compound, symmetry, case, functional, maximum local spin moment [μB], observed
monoclinic ferric niobate, "P2/c, monoclinic", -, LDA+U, 4.202, -
SrCo3V4O12, Im-3, on the lattice of CaCo3V4O12, r²SCAN, 2.485, -
Sr2CoO3Cl, P4/nmm, spins alternating (100) planes, HSE06, 3.133, "Sr2CoO3Cl (P4/nmm): ordered moment = 2.82 μB (for Co, 3 K, neutron powder diffraction)"
rubidium ruthenium fluoride Rb2RuF6, "P-3m1, trigonal", -, HSEsol, 1.647, -